1. PdAuAgBi [R-3m]: GGA-PBE density of states within about 0.2 eV of the Fermi energy 0.322 states/eV per atom
2. PtCo3SiGe3 [Pm]: GGA-PBE density ρ 9.297 g/cm³, average nearest-neighbour interatomic distance 2.357 Å, a-axis lattice constant 5.376 Å, unit cell dimension b 3.354 Å, lattice constant c 6.122 Å, conventional-cell β 90.73 deg
3. WMoS4 [P-6m2], +1.8% shear strain between [1-100] and [0001]: B3LYP theoretical electronic band gap 1.83 eV; vs measured: unstrained WMoS4 (alloy, P63/mmc): band gap 1.4 eV (photoluminescence at ambient conditions)
4. indium scandium oxide InSc3O6 [Cm], biaxial ε∥ = +2.4%, (010) plane: GGA-PBEsol directionally averaged hole effective mass (harmonic mean) 2.857 m_e, energy relative to the unstrained structure 12.66 meV per atom, mean in-plane stress (negative in compression) 6.753 GPa
5. In2Ga2P3As [R3m], +1% uniaxial strain along [0001]: GFN1-xTB (tight binding) atomic volume 24.4 Å³/atom
6. TiZrCrN3 [P3m1]: MACE-MPA-0 (machine-learned potential) second-order elastic constant C44 130.2 GPa, maximum phonon frequency at Γ (simulation cell) 495.0 cm^-1, Poisson's ratio from the Hill-averaged bulk and shear moduli 0.294, longitudinal sound velocity vl (polycrystalline) 7.819 km/s, shear sound speed (polycrystalline) 4.225 km/s, θD from elastic constants 652.8 K
7. Au2O3I [R-3m]: SevenNet-0 (machine-learned potential) ΔEf 0.03 eV atom⁻¹
8. ordered Zn0.5Cd0.5S0.5Se0.5 [Pm], -1% uniaxial strain parallel to [010]: revPBE+D3(BJ) theoretical electronic band gap 0.98 eV; vs measured: Zn0.5Cd0.5S0.5Se0.5 (wurtzite, P63mc): band gap 2.45 eV (film, 300 K, optical transmission)
9. cadmium tin zinc oxide Cd2SnZnO4 [Pmm2]: GGA-PBE atomic volume 16.3 Å³/atom
10. h-boron nitride, -1.6% uniaxial strain parallel to [11-20]: revPBE (remark: doubtful: the cell may not be fully relaxed) theoretical smallest direct gap 3.557 eV; vs measured: BN (hexagonal (layered), P63/mmc): smallest direct gap 6.42 eV (film, 300 K, photocurrent excitation spectroscopy)
11. cesium lithium tin nitride CsLiSnN2 [P-4m2], biaxial ε∥ = +1%, (001) plane: PET-OMat-S (machine-learned potential) energy relative to the unstrained structure 1.476 meV per atom, mean in-plane stress (negative in compression) 1.166 GPa
12. cobalt boride Co4B3 [C2/c]: GGA-PBE ΔEf -0.27 eV atom⁻¹
13. Sb4SeTe5 [P1], +1% biaxial strain in the (100) plane: PET-OMat-S+D3(BJ) (machine-learned potential) energy relative to the unstrained structure 1.092 meV per atom, mean in-plane stress (negative in compression) 0.526 GPa
14. niobium sulfide Nb2S5 [I4/mmm], pressurized to 7.5 GPa: GGA-PBE density of states within about 0.2 eV of the Fermi energy 0.375 states/eV per atom
15. PbZnSnSe4 [I-4]: PET-MAD-S 1.6+D3(BJ) (machine-learned potential) minimum optical phonon frequency ω_min at the Γ point (imaginary modes negative) 36.59 cm^-1
16. palladium platinum selenide PdPtSe2 [P-3m1]: r²SCAN ΔEf -0.21 eV atom⁻¹
17. WS2, sheet: GGA-PBEsol average in-plane Young's modulus of the sheet 148.6 N/m
18. chromium(II) iodide (CrI2) [P21]: vdW-DF-C09 magnetization M 0.00 μ_B/atom
19. SnGe2O6 [C2], biaxial ε∥ = -2%, (010) plane: GGA-PBEsol a-axis lattice constant 8.914 Å, unit cell dimension b 4.996 Å, lattice constant c 5.762 Å, density ρ 4.659 g/cm³, largest O–ligand distance in the first coordination shell 1.950 Å, strain perpendicular to the (010) plane 1.204 %
20. cubic BaTiO3 [Pm-3m]: GGA-PBE relative energy E_rel (reference: P4mm structure) 11.49 meV per atom
21. TaNbMn4 [F-43m]: LDA density of states within about 0.2 eV of the Fermi energy 1.728 states/eV per atom, maximum local spin moment 0.002 Bohr magnetons
22. Bi2O3 [Fdd2], +1% biaxial strain in the (010) plane: GGA-PBEsol atomic volume 16.6 Å³/atom; vs measured: unstrained Bi2O3 (P-421c): volume 16.91 Å³/atom (diffraction)
23. intermetallic MnFe [Pm-3m]: LDA density of states within about 0.2 eV of the Fermi energy 1.179 states/eV per atom, mean carrier speed at the Fermi energy 3.020 10⁵ m/s, spin polarization ratio near the Fermi energy 51.90 %, maximum local spin moment 1.565 Bohr magnetons
24. europium titanate (EuTiO3) [Pm-3m]: GGA-PBEsol (remark: doubtful) density of states within about 0.2 eV of the Fermi energy 0.746 states/eV per atom, spin polarization ratio near the Fermi energy 73.97 %